PBEsol predicts that HgMnPd (P4/nmm, no. 129) (remark: not the ground state; without LO-TO splitting) has a top zone-centre optical mode of 274 cm^-1.
r²SCAN predicts that Ruddlesden-Popper dibarium stannate (I4/mmm, no. 139) has a volume of 16.5 Å3/atom. Experimentally, it has a volume of 16.17 Å³/atom (diffraction).
PBEsol gives DyTi2Co2 (I4/mmm, no. 139) (+0.75% [100] uniaxial strain) a lattice constant a of 4.099 Å, a lattice parameter c of 9.706 Å, a calculated density of 7.658 g cm⁻³, an average nearest-neighbour interatomic distance of 2.490 Å, a d_min(Co–first shell) of 2.248 Å and a first-shell Co bond distance (max.) of 2.428 Å.
PBEsol predicts that ZrTiTa2Nb4Ge4 (I4mm, no. 107) has a volume of 17.0 Å3/atom.
r²SCAN predicts that Gd3GaC (Pm-3m, no. 221) has a magnetic moment per atom of 4.25 μ_B/atom.
PBEsol predicts that Cu2IrAg (Pmmm, no. 47) has a Voigt-Reuss-Hill Poisson ratio ν_VRH of 0.357, a polycrystalline longitudinal sound velocity of 4.407 km s⁻¹, an isotropic aggregate VS of 2.078 km s⁻¹ and an elastic-constant Debye temperature TD of 292.6 K.
r²SCAN predicts that Pd2CuIn (I4/mmm, no. 139) (remark: without LO-TO splitting) has a top zone-centre optical mode of 200 cm^-1.
r²SCAN gives Cs2MgH4 (I4/mmm, no. 139) (+1.6% [100] uniaxial strain) (remark: without LO-TO splitting) a top zone-centre optical mode of 1055 cm^-1.